compound & space group & system & functional & remark & result & observed \\
\hline
orthorhombic SnMg₃Pt₃Sb & Pmm2 & - & DFT-PBE & - & crystallographic density D_x 10.05 g/cm^3; average nearest-neighbour interatomic distance 2.749 Å; cell parameter a 4.733 Å; b-axis lattice constant 6.513 Å; c-axis length 4.818 Å; average distance from the Mg site to its 12 nearest neighbors 2.991 Å & - \\
orthorhombic HfZrSi₂ & Pmmn & - & DFT-PBE & - & crystallographic density D_x 7.486 g/cm^3; average nearest-neighbour interatomic distance 2.718 Å; cell parameter a 3.909 Å; b-axis lattice constant 7.541 Å; c-axis length 4.905 Å; average distance from the Hf site to its 6 nearest neighbors 2.772 Å & - \\
orthorhombic Ga₂Lu₂P₂SbAs & Pmm2 & - & DFT-PBE & - & crystallographic density D_x 5.535 g/cm^3; average nearest-neighbour interatomic distance 2.546 Å; cell parameter a 4.122 Å; b-axis lattice constant 4.318 Å; c-axis length 12.61 Å; average distance from the Lu site to its 4 nearest neighbors 2.747 Å & - \\
trigonal RuCo₂Si₆ & P-3m1 & - & DFT-PBEsol & - & crystallographic density D_x 5.370 g/cm^3; average nearest-neighbour interatomic distance 2.294 Å; cell parameter a 3.782 Å; c-axis length 9.673 Å; average distance from the Ru site to its 8 nearest neighbors 2.452 Å & - \\
rhombohedral GaIn₃As₄ & R3m & - & DFT-r2SCAN & - & crystallographic density D_x 5.472 g/cm^3; average nearest-neighbour interatomic distance 2.571 Å; cell parameter a 4.244 Å; c-axis length 41.67 Å; average distance from the As site to its 4 nearest neighbors 2.601 Å & - \\
tetragonal ZnBi₂ & I4/mmm & - & PBE+D3(BJ) & - & crystallographic density D_x 10.46 g/cm^3; average nearest-neighbour interatomic distance 3.036 Å; cell parameter a 3.539 Å; c-axis length 12.25 Å; average distance from the Zn site to its 8 nearest neighbors 3.036 Å & - \\
orthorhombic Zr₂HfSiO₈ & Amm2 & - & DFT-r2SCAN & - & crystallographic density D_x 6.653 g/cm^3; average nearest-neighbour interatomic distance 1.911 Å; cell parameter a 3.606 Å; b-axis lattice constant 6.651 Å; c-axis length 10.76 Å; average distance from the Si site to its 4 nearest neighbors 1.815 Å & - \\
monoclinic Zr₃Si₃N₈ & Pm & - & DFT-PBEsol & - & crystallographic density D_x 4.229 g/cm^3; average nearest-neighbour interatomic distance 1.841 Å; cell parameter a 7.941 Å; b-axis lattice constant 3.177 Å; c-axis length 7.954 Å; lattice parameter β (conventional cell) 113.1 deg & - \\
tetragonal Si₃GeO₈ & P4/mmm & - & DFT-PBE & - & crystallographic density D_x 4.718 g/cm^3; average nearest-neighbour interatomic distance 2.003 Å; cell parameter a 3.283 Å; c-axis length 9.303 Å; average distance from the Si site to its 8 nearest neighbors 2.001 Å & - \\
Pb4C3Ge & P3m1 & - & rev-vdW-DF2 & - & crystallographic density D_x 8.887 g/cm^3; average nearest-neighbour interatomic distance 2.371 Å; cell parameter a 3.889 Å; c-axis length 13.38 Å; average distance from the Pb site to its first coordination shell 2.347 Å & - \\
Na2TaSbO6 & R-3 & - & DFT-PBE & - & crystallographic density D_x 6.130 g/cm^3; average nearest-neighbour interatomic distance 2.073 Å; cell parameter a 5.528 Å; c-axis length 13.65 Å; average distance from the Na site to its 3 nearest neighbors 2.392 Å & - \\
tetragonal Cd₂MnS₃ & I-4m2 & - & DFT-PBEsol & - & crystallographic density D_x 4.542 g/cm^3; average nearest-neighbour interatomic distance 2.434 Å; cell parameter a 4.015 Å; c-axis length 17.06 Å; average distance from the Cd site to its 4 nearest neighbors 2.515 Å & - \\
rhombohedral MgSrCl₄ & R-3m & - & DFT-PBE & - & crystallographic density D_x 2.774 g/cm^3; average nearest-neighbour interatomic distance 2.709 Å; cell parameter a 4.958 Å; c-axis length 21.40 Å; average distance from the Cl site to its first coordination shell 2.959 Å & - \\
monoclinic Ni₂Ti₂GeSi₃ & Pm & - & DFT-PBEsol & - & crystallographic density D_x 5.661 g/cm^3; average nearest-neighbour interatomic distance 2.400 Å; cell parameter a 5.890 Å; b-axis lattice constant 2.836 Å; c-axis length 6.498 Å; lattice parameter β (conventional cell) 91.32 deg & - \\
orthorhombic Ag₃LaBa₂O₇ & Pmmm & - & DFT-PBEsol & - & crystallographic density D_x 6.984 g/cm^3; average nearest-neighbour interatomic distance 2.206 Å; cell parameter a 4.005 Å; b-axis lattice constant 4.163 Å; c-axis length 12.11 Å; average distance from the Ag site to its first coordination shell 2.091 Å & - \\
trigonal MgSr₂BaGe₂O₈ & P-3m1 & - & DFT-PBE & - & crystallographic density D_x 5.036 g/cm^3; average nearest-neighbour interatomic distance 1.951 Å; cell parameter a 5.684 Å; c-axis length 7.191 Å; average distance from the Ge site to its 4 nearest neighbors 1.773 Å & - \\
Sc4Te2Se & R-3m & - & DFT-PBEsol & - & crystallographic density D_x 5.186 g/cm^3; average nearest-neighbour interatomic distance 2.810 Å; cell parameter a 3.823 Å; c-axis length 39.00 Å; average distance from the Sc site to its first coordination shell 2.832 Å & - \\
hexagonal FeSc₆Te₂ & P-62m & - & DFT-PBEsol & - & crystallographic density D_x 5.132 g/cm^3; average nearest-neighbour interatomic distance 2.791 Å; cell parameter a 7.620 Å; c-axis length 3.737 Å; average distance from the Fe site to its 6 nearest neighbors 2.579 Å & a = 7.665, c = 3.823 Å (polycrystal, 1.5 K, neutron diffraction) \\
cubic LaTiO3 & Pm-3m & +1.2% biaxial strain in the (001) plane & DFT-r2SCAN & - & crystallographic density D_x 6.304 g/cm^3; average nearest-neighbour interatomic distance 2.133 Å; shortest La–X distance (X in the first shell) 2.786 Å; longest La bond length in the first coordination shell 2.816 Å; (001) out-of-plane strain -0.966 % & - \\
orthorhombic Cu₂ClBr & Amm2 & - & DFT-PBEsol & - & crystallographic density D_x 5.930 g/cm^3; average nearest-neighbour interatomic distance 2.506 Å; cell parameter a 3.450 Å; b-axis lattice constant 3.503 Å; c-axis length 11.24 Å; average distance from the Cu site to its first coordination shell 2.567 Å & - \\
tetragonal beryllium (Be) & P4₂/mnm & - & DFT-r2SCAN & - & crystallographic density D_x 1.868 g/cm^3; average nearest-neighbour interatomic distance 2.157 Å; cell parameter a 3.745 Å; c-axis length 2.285 Å; smallest separation between any beryllium atom and another atom 2.157 Å & Be (hex, P63/mmc): density 1.848 g/cm³ \\
quartz (silicon(IV) oxide) & P3₂21 & - & DFT-PBE & - & crystallographic density D_x 2.483 g/cm^3; average nearest-neighbour interatomic distance 1.636 Å; cell parameter a 5.023 Å; c-axis length 5.518 Å; smallest separation between any silicon atom and another atom 1.636 Å & density 2.65 g/cm³ (α-quartz (low quartz)), a = 4.916, c = 5.408 Å (single crystal, 295 K, single-crystal X-ray diffraction) \\
W3CrO12 & P4/mmm & - & DFT-PBEsol & - & crystallographic density D_x 6.198 g/cm^3; average nearest-neighbour interatomic distance 1.865 Å; cell parameter a 7.515 Å; c-axis length 3.774 Å; average distance from the Cr site to its 6 nearest neighbors 1.848 Å & - \\
Mg3ZnO4 & Pm-3m & - & DFT-PBEsol & - & crystallographic density D_x 4.444 g/cm^3; average nearest-neighbour interatomic distance 2.114 Å; cell parameter a 4.228 Å; average distance from the Zn site to its 6 nearest neighbors 2.114 Å & - \\
monoclinic Nb₂TaC₃ & C2/c & - & DFT-PBE & - & crystallographic density D_x 9.908 g/cm^3; average nearest-neighbour interatomic distance 2.233 Å; cell parameter a 5.487 Å; b-axis lattice constant 9.508 Å; c-axis length 5.489 Å; lattice parameter β (conventional cell) 109.4 deg & - \\
spinel MnLu₂S₄ & - & [110] axis strained uniaxially by +1% & DFT-PBEsol & - & crystallographic density D_x 5.687 g/cm^3; average nearest-neighbour interatomic distance 2.469 Å; shortest S–X distance (X in the first shell) 2.396 Å; longest S bond length in the first coordination shell 2.654 Å; mean transverse normal strain -0.335 % & unstrained MnLu2S4 (spinel, Fd-3m): density 5.44 g/cm³ \\
hexagonal molybdenum monocarbide (MoC) & P6₃/mmc & - & DFT-PBEsol & - & crystallographic density D_x 8.758 g/cm^3; average nearest-neighbour interatomic distance 2.188 Å; cell parameter a 2.886 Å; c-axis length 5.675 Å; average distance from the C site to its 6 nearest neighbors 2.188 Å & MoC (phase not stated): density 8.78 g/cm³ (293 K, theoretical, from lattice parameters) \\
B2 MgAu & Pm-3m & - & DFT-PBE & - & crystallographic density D_x 10.17 g/cm^3; average nearest-neighbour interatomic distance 2.863 Å; cell parameter a 3.306 Å; average distance from the Mg site to its 8 nearest neighbors 2.863 Å & a = 3.266 Å (CsCl type (B2)) \\
rhombohedral VTiO₃ & R3c & - & DFT-PBE & not the ground state & crystallographic density D_x 4.745 g/cm^3; average nearest-neighbour interatomic distance 1.986 Å; cell parameter a 5.005 Å; c-axis length 14.21 Å; average distance from the V site to its 6 nearest neighbors 2.035 Å & - \\
trigonal Zr₄S₂Se₃Te₃ & P3m1 & - & r²SCAN+rVV10 & - & crystallographic density D_x 5.372 g/cm^3; average nearest-neighbour interatomic distance 2.717 Å; cell parameter a 3.746 Å; c-axis length 26.67 Å; average distance from the Zr site to its first coordination shell 2.733 Å & - \\
tetragonal silver aluminum ditelluride (AgAlTe₂) & I-42d & - & DFT-r2SCAN & - & crystallographic density D_x 5.278 g/cm^3; average nearest-neighbour interatomic distance 2.675 Å; cell parameter a 6.369 Å; c-axis length 12.10 Å; average distance from the Al site to its 4 nearest neighbors 2.634 Å & a = 6.3 Å (chalcopyrite, 300 K) \\
rhombohedral HfLa₂BaO₆ & R32 & - & DFT-PBEsol & - & crystallographic density D_x 6.618 g/cm^3; average nearest-neighbour interatomic distance 2.171 Å; cell parameter a 6.226 Å; c-axis length 15.46 Å; average distance from the La site to its 6 nearest neighbors 2.399 Å & - \\